Simulation summary

r²SCAN run on BaAg2SiO3Se in Cmm2 finished: electron effective mass m* = 0.35 m_e
r²SCAN run on orthorhombic In4AlP2Sb3 in Imm2 finished: polycrystalline longitudinal elastic wave velocity v_l = 4.257 km s⁻¹, transverse wave speed c_T in a polycrystalline solid = 2.344 km s⁻¹, θ_D from the mean sound velocity = 250.6 K
HSE run on CsGdO2 in P63/mmc (remark: doubtful: it includes the strain energy of another functional's geometry) finished: heat of formation = -2.7 eV per atom
PET-OMat-S (machine-learned potential) run on orthorhombic Al2SSe2 in Immm finished: average volume per atom = 20 Å³/atom
HSE run on monoclinic Cd2Al2SiGeO8F2 in C2, [010] axis strained uniaxially by -0.8% finished: calculated min. direct gap = 4.472 eV, E_strain = 0.542 meV/atom, longitudinal stress in uniaxial tension (+) or compression (−) = -1.987 GPa
vdW-DF2 run on trigonal Ni2CoCuIn2 in P3m1 (remark: doubtful: it includes the strain energy of another functional's geometry) finished: heat of formation = 0.2 eV per atom
HSE run on Na2CdSiSe3Te in Cm, at 0.5 GPa finished: average volume per atom = 28 Å³/atom
SCAN+rVV10 run on BaMg2LaFe in Imma, C2/m order (remark: doubtful: it includes the strain energy of another functional's geometry) finished: energy relative to the P4/mmm ordering = 46.63 meV/atom
LDA run on monoclinic ZnAlGaSe2Te2 in C2 finished: electron effective mass m* = 0.15 m_e
r²SCAN run on MoCoSi in P4/nmm finished: incompressibility = 255 GPa
r²SCAN run on Ac2O3 in P-3m1 finished: electron effective mass m* = 0.33 m_e
HSEsol run on monoclinic Ag2In2STe3 in C2, 3 GPa finished: calculated min. direct gap = 1.082 eV
TASK run on rhombohedral Al7Sb5As2 in R3m, (0001) plane strained biaxially by -2% finished: electron effective mass m* = 0.34 m_e
LDA run on Hf3SSe3Te2 in Cm, -1.6% biaxial strain in the (100) plane finished: density of states within about 0.2 eV of the Fermi energy = 0.135 states/eV per atom
r²SCAN run on monoclinic SrCaFeN2 in C2/m, [100] axis strained uniaxially by -1.5% finished: magnetic moment = 0.0 Bohr magnetons per atom
MACE-MPA-0 (machine-learned potential) run on RhNiZnGa in F-43m finished: average volume per atom = 13 Å³/atom
HSE run on orthorhombic Sc3CoGaAl2SnGe in Ima2 finished: density of states within about 0.4 eV of the Fermi energy = 0.264 states/eV per atom
r²SCAN run on orthorhombic In4P2BiSb in Pmm2, [100] axis strained uniaxially by -0.5% finished: longest Bi bond length in the first coordination shell = 2.856 angstrom, mean strain normal to the load axis = 0.133 %
r2SCAN+rVV10 run on monoclinic Ge2PbSe2Te2 in C2/m finished: density of states within about 0.2 eV of the Fermi energy = 0.414 states/eV per atom
PET-OMat-S (machine-learned potential) run on B1 strontium oxide finished: average volume per atom = 18 Å³/atom [experiment: volume 17.01 Å³/atom (diffraction)]
vdW-DF2 run on orthorhombic Au3NbTe4 in Imm2 finished: density of states within about 0.4 eV of the Fermi energy = 0.369 states/eV per atom
LDA run on orthorhombic HfZr2Pt4Ge4 in Immm (remark: doubtful: it includes the strain energy of another functional's geometry) finished: heat of formation = -0.8 eV per atom
GGA-PBEsol run on orthorhombic SrYAuS3 in Cmcm (remark: doubtful) finished: electron effective mass m* = 0.27 m_e
r2SCAN+D3(BJ)-ATM run on C5H6N2O4 in P-1, at 1.5 GPa finished: average volume per atom = 9 Å³/atom [experiment: C5H6N2O4 (P-1) at ambient pressure: volume 9.88 Å³/atom (293 K, diffraction)]